{"formula": "ordered In0.5Al0.5Sb0.25As0.75", "sg": "No. 6", "xc": "PET-OMat-S (machine-learned potential)", "isotropic shear modulus μ (Hill approximation) [GPa]": 28.93, "Hill-averaged Young's modulus [GPa]": 73.33, "polycrystalline Poisson's ratio ν (Hill average)": 0.267, "empirical-model Hv [GPa]": 4.369, "speed of sound (longitudinal, polycrystalline) [km/s]": 4.418, "aggregate shear-wave velocity VS [km/s]": 2.490}
{"formula": "CuSe", "sg": "No. 225", "xc": "DFT-PBE", "mean atomic volume [Å^3/atom]": 16.9, "experiment": "CuSe (P63/mmc): volume = 19.31 Å³/atom (diffraction)"}
{"formula": "CuGa5Se8", "sg": "No. 111", "case": "uniaxial [110] strain of -2.4%", "xc": "DFT (LDA)", "E(ε) − E(0) [meV atom⁻¹]": 3.809, "axial stress under uniaxial loading (tensile positive) [GPa]": -2.298}
{"formula": "ordered Ta0.5Nb0.5MoAl6", "sg": "No. 47", "case": "+3% biaxial strain parallel to (001)", "xc": "DFT-r2SCAN", "a [angstrom]": 3.905, "lattice parameter b [angstrom]": 7.890, "cell parameter along the c axis [angstrom]": 8.286, "ρ_calc [g/cm3]": 5.136, "⟨dNN⟩ [angstrom]": 2.759, "shortest center-to-vertex distance in the Mo coordination polyhedron [angstrom]": 2.696}
{"formula": "Mo2SSe3", "sg": "P3m1", "case": "+2% biaxial strain in the (0001) plane", "xc": "rev-vdW-DF2", "a [angstrom]": 3.333, "cell parameter along the c axis [angstrom]": 12.73, "ρ_calc [g/cm3]": 6.251, "⟨dNN⟩ [angstrom]": 2.512, "shortest center-to-vertex distance in the Mo coordination polyhedron [angstrom]": 2.441, "distance from Mo to its farthest first-shell neighbor [angstrom]": 2.555}
{"formula": "3C-SiC", "sg": "No. 216", "xc": "PET-OMAD-S (machine-learned potential)", "E_f [eV atom⁻¹]": -0.27, "experiment": "formation enthalpy = -65.3 kJ/mol (cubic, beta, 298.15 K)"}
{"formula": "gamma-MgH2", "sg": "Pbcn", "case": "-1% biaxial strain in the (001) plane", "xc": "DFT-PBEsol", "hole eff. mass (directional harmonic avg.) [m0]": 1.184}
{"formula": "ZnCdNi4O8", "sg": "F-43m", "xc": "DFT-PBEsol", "ρ_calc [g/cm3]": 6.254, "⟨dNN⟩ [angstrom]": 1.954, "a [angstrom]": 8.311, "average nearest-neighbor distance at the 6-coordinate Ni site [angstrom]": 1.944}
{"formula": "SnCSi2Te8", "sg": "No. 156", "xc": "rev-vdW-DF2", "density of states within about 0.4 eV of the Fermi energy [states/eV per atom]": 0.780}
{"formula": "LiPd", "sg": "P-6m2", "xc": "DFT-r2SCAN", "density of states within about 0.2 eV of the Fermi energy [states/eV per atom]": 0.295, "average band velocity magnitude at EF [10⁵ m/s]": 7.958}
{"formula": "LaLuAl2O6", "sg": "No. 164", "case": "at a pressure of 12 GPa", "xc": "mBJ", "theoretical lowest direct band-gap energy E_dir [eV]": 4.796}
{"formula": "ordered Ga1.5Al0.5O3", "sg": "No. 8", "case": "uniaxial [001] strain of -0.75%", "xc": "MACE-MPA-0 (machine-learned potential)", "mean atomic volume [Å^3/atom]": 10.6}